First-principles data

rhombohedral CdMnSeTe in R3m by DFT-PBEsol (remark: not the ground state) -> V/N 29 Å3/atom
monoclinic PdCu$_4$Al$_4$Sn in Cm by DFT-PBEsol -> V/N 15 Å3/atom
LaFeO3 in P3m1 by DFT-PBEsol -> V/N 13 Å3/atom; vs measured: LaFeO3 (Pnma): volume = 12.11 Å³/atom (diffraction)
tetragonal ordered Zn$_{0.5}$Hg$_{0.5}$S$_{0.5}$Te$_{0.5}$ in P4/mmm by DFT-PBEsol -> V/N 22 Å3/atom
orthorhombic ordered TlCl$_{0.5}$I$_{0.5}$ in Amm2 by DFT (LDA) -> V/N 32 Å3/atom
Cd2InGaO5 in P63/mmc, +0.8% biaxial strain in the (10-10) plane by MACE-MPA-0 (machine-learned potential) -> V/N 14 Å3/atom
Sc2AlInN4 in C2 by DFT-PBEsol -> V/N 11 Å3/atom
trigonal Co$_9$Cu$_5$ in P3m1, -1.6% biaxial strain parallel to (0001) by MEAM (force field) -> V/N 11 Å3/atom
rhombohedral ordered Mg$_{0.2}$Zn$_{0.8}$S in R3m, under 8 GPa by DFT (LDA) -> V/N 18 Å3/atom
Ge2Sb2S5 in Cm, +1.6% uniaxial strain along [001] by PET-OMAD-S (machine-learned potential) -> V/N 23 Å3/atom
rhombohedral potassium metaniobate in R3m by DFT (LDA) -> V/N 12 Å3/atom; vs measured: KNbO3 (P4mm): volume = 12.98 Å³/atom (diffraction)
tetragonal ordered Hf$_{0.25}$Zr$_{0.75}$O$_2$ in I$\bar{4}$2m, -1.5% biaxial strain parallel to (110) by PET-OMat-S (machine-learned potential) -> V/N 11 Å3/atom
trigonal ordered Ge$_{0.25}$Si$_{0.75}$ in P3m1, +2% biaxial strain parallel to (10$\bar{1}$0) by PET-OMat-S (machine-learned potential) -> V/N 22 Å3/atom
Sr2TiZrO6 in P4/mmm by DFT (LDA) -> V/N 13 Å3/atom
SnTiC2 in R-3m, -1.2% biaxial strain in the (0001) plane by DFT-PBEsol -> V/N 11 Å3/atom
LaBiAl2O6 in P42/mcm, at 12 GPa by DFT (r2SCAN) -> V/N 10 Å3/atom